monoclinic Ga₂TeSe (Cm), two-dimensional (2D) nanosheet, layer count 2; optB86b-vdW (remark: doubtful); ionization potential (IP): 5.45 eV
rhombohedral Al₂Ga₃Sb₅ (R3m), (112̄0) face, 8.8-Å-thick slab; DFT-PBE; ionization potential (IP): 4.66 eV
orthorhombic LiAgS (Cmcm), (100) face, 6.8-Å-thick slab; DFT (LDA); ionization potential (IP): 5.17 eV
wurtzite CdSe (P63mc), (11-20) surface, 10.8 Å film; RPBE; ionization potential (IP): 5.67 eV; vs measured: CdSe (P63mc): ionisation energy = 6.6 eV (photoemission threshold)